Calculated properties

Q: What does PBE give for Ni3B (space group Pnma)?
A: The lattice parameter along the a axis is 5.185 Å, the cell length b is 6.642 Å and the c-axis lattice parameter is 4.398 Å.
Experimentally, it has a = 5.227, b = 6.613, c = 4.39 Å (powder XRD, on the paper's own axes).

Q: What does RPBE give for rock-salt ThN (space group Fm-3m)?
A: The lattice parameter along the a axis is 5.198 Å.
In experiments on ThN (Fm-3m), a = 5.159 Å (NaCl type, 298 K, melted, up to 1.2% oxygen impurity, Debye-Scherrer X-ray diffraction).

Q: What does r2SCANh give for B19 PtMo?
A: The lattice parameter along the a axis is 4.456 Å, the cell length b is 2.719 Å and the c-axis lattice parameter is 4.947 Å.
In the lab, it shows a = 4.475, b = 2.729, c = 4.914 Å (on the paper's own axes).

Task: estimate the AM05 result for Cs2Hg3I8 (space group Cm) (remark: it relaxed far from the starting structure).
Answer: lattice parameter along the a axis 7.659 Å, cell length b 22.501 Å, c-axis lattice parameter 8.475 Å and angle between the a and c axes 109.51 °

Q: What does MS2 give for In4Ba5Te4S7 (space group Imm2)?
A: The lattice parameter along the a axis is 4.392 Å, the cell length b is 39.268 Å and the c-axis lattice parameter is 7.402 Å.
Experiment gives it a = 4.376, b = 39.11, c = 7.345 Å (293 K, diffraction, on the paper's own axes).

Q: What does vdW-DF2 give for Na3VB6O13 (space group P212121)?
A: The lattice parameter along the a axis is 7.751 Å, the cell length b is 10.385 Å and the c-axis lattice parameter is 12.727 Å.
Measurements on it find a = 7.736, b = 10.188, c = 12.57 Å (273 K, diffraction, on the paper's own axes).

Q: What does PBE give for alpha-MnAs (space group P63/mmc)?
A: The lattice parameter along the a axis is 3.660 Å and the c-axis lattice parameter is 5.500 Å.
In experiments on MnAs (P63/mmc), a = 3.725, c = 5.713 Å (NiAs type, X-ray diffraction).

Task: estimate the optB86b-vdW result for Mo2FeRbO8 (space group P-3m1).
Answer: lattice parameter along the a axis 5.717 Å and c-axis lattice parameter 7.354 Å
Experimentally, it has a = 5.69, c = 7.48 Å.

Q: What does rVV10 give for covellite CuS (space group P63/mmc)?
A: The lattice parameter along the a axis is 3.826 Å and the c-axis lattice parameter is 16.632 Å.
As measured, it has a = 3.81, c = 16.4 Å (covelline).

Q: What does revTPSS give for B1 RbCl?
A: The lattice parameter along the a axis is 6.687 Å.
Experiment gives it a = 6.56 Å (NaCl type (B1)).

Q: What does RPBE give for B2 InPd?
A: The lattice parameter along the a axis is 3.340 Å.
In the lab, InPd (Pm-3m) shows a = 3.246 Å (CsCl type).

Task: estimate the HSEsol result for CsNbB2O6 (space group Pmn21).
Answer: lattice parameter along the a axis 7.521 Å, cell length b 3.956 Å and c-axis lattice parameter 9.696 Å
Measurements on CsNbB2O6 (Pmn21) find a = 7.527, b = 3.988, c = 9.717 Å (diffraction, on the paper's own axes).

Task: estimate the HSE06 result for SnGaKSe4 (space group I222).
Answer: lattice parameter along the a axis 6.483 Å, cell length b 8.488 Å and c-axis lattice parameter 8.420 Å

Q: What does r2SCAN+D3 give for Ti4BaO9 (space group Pmmn)?
A: The lattice parameter along the a axis is 3.778 Å, the cell length b is 14.518 Å and the c-axis lattice parameter is 6.300 Å.
In experiments on Ti4BaO9 (Pmmn), a = 3.794, b = 14.527, c = 6.293 Å (on the paper's own axes).

Task: estimate the PBE0 result for Sn4Ni3 (space group C2/m).
Answer: lattice parameter along the a axis 12.165 Å, cell length b 4.004 Å, c-axis lattice parameter 5.216 Å and angle between the a and c axes 105.05 °
Experiment gives Sn4Ni3 (C2/m) a = 12.214, b = 4.06, c = 5.219 Å (diffraction, on the paper's own axes).

Q: What does PBE give for CrB-type YSi?
A: The lattice parameter along the a axis is 4.281 Å, the cell length b is 10.561 Å and the c-axis lattice parameter is 3.840 Å.
Experiment gives it a = 4.26, b = 10.53, c = 3.83 Å (orthorhombic Cmcm, 300 K, powder XRD, on the paper's own axes).